Measurements on CaCuIn2 (Cmcm) find a volume of 22.09 Å³/atom (diffraction). At the r2SCAN meta-GGA level, CaCuIn2 in Cmcm shows a cell volume per atom of 22.1 Å3/atom. According to r2SCAN meta-GGA, InAl₃As₂P₂ in P3m1, no. 156 has a cell volume per atom of 23.0 Å3/atom. At the MACE-MPA-0 (machine-learned potential) level, K₄AuHCl₂ in P2/m, no. 10 shows a cell volume per atom of 31.9 Å3/atom. According to MACE-MPA-0 (machine-learned potential), Ta5Cu in Cmmm has a cell volume per atom of 17.2 Å3/atom. At the optB88-vdW level, MgZnO₂ in P4/mmm, no. 123 (+1.5% [110] uniaxial strain) shows a cell volume per atom of 9.9 Å3/atom. According to r²SCAN+SOC, V2PdAuS4 in P-3m1 has a cell volume per atom of 16.3 Å3/atom. At the PET-MAD-S 1.6 (machine-learned potential) level, Ag₃AuTeSe in R3, no. 146 (+0.8% (0001) biaxial strain) shows a cell volume per atom of 24.5 Å3/atom. According to HSE06 hybrid DFT, In₃P₂Sb in Cm, no. 8 has a cell volume per atom of 28.6 Å3/atom. According to DFT (PBEsol), Nb6Mo4CoRu in I4/mmm has a cell volume per atom of 15.8 Å3/atom. At the DFT (PBEsol) level, GaAsS3Se in P1 shows a cell volume per atom of 24.0 Å3/atom. At the r2SCAN meta-GGA level, Ti2NbIr9 in P-3m1 shows a cell volume per atom of 14.5 Å3/atom. At the DFT (PBEsol) level, Ga5Al3N8 in P3m1 shows a cell volume per atom of 11.0 Å3/atom. According to DFT-LDA, Hf₄PtCo in P4/mmm, no. 123 has a cell volume per atom of 17.4 Å3/atom. According to DFT (PBEsol), CuAgAl2Br8 in C2 (remark: doubtful: it relaxed to a cell whose proportions differ from the given one's by over 8%) has a cell volume per atom of 30.5 Å3/atom. Experiment gives Li3Sb (Fm-3m) a volume of 17.64 Å³/atom (diffraction). At the optPBE-vdW level, cubic Li₃Sb shows a cell volume per atom of 17.7 Å3/atom. According to r2SCAN meta-GGA, Ba3InO in Pm-3m has a cell volume per atom of 33.3 Å3/atom. At the PET-OMAD-S (machine-learned potential) level, Al₄NP₃ in R3m, no. 160 shows a cell volume per atom of 17.8 Å3/atom. According to DFT (PBEsol), RbK₂Ag₃Sb₂ in R3̄m, no. 166 has a cell volume per atom of 30.5 Å3/atom. At the SOGGA level, La₂AuCuGe₂ in P6̄m2, no. 187 shows a cell volume per atom of 22.0 Å3/atom. At the DFT (PBEsol) level, V₃Ge₂Sn in P3m1, no. 156 (remark: doubtful) shows a cell volume per atom of 18.7 Å3/atom. At the optB86b-vdW level, Be₂SnSiP₄ in I4̄, no. 82 (+1% (001) biaxial strain) shows a cell volume per atom of 18.5 Å3/atom. According to MACE-MPA-0 (machine-learned potential), FeAuF₆ in R3̄, no. 148 (-1.6% (101̄0) biaxial strain) has a cell volume per atom of 16.0 Å3/atom. According to r2SCAN meta-GGA, Mg2ZrPt3 in P4/mmm has a cell volume per atom of 16.4 Å3/atom. In the lab, unstrained Pt3In (Pm-3m) shows a volume of 15.86 Å³/atom (diffraction). At the r²SCAN+SOC level, L12 Pt3In in Pm-3m (+3.6% uniaxial strain along [001]) shows a cell volume per atom of 16.3 Å3/atom.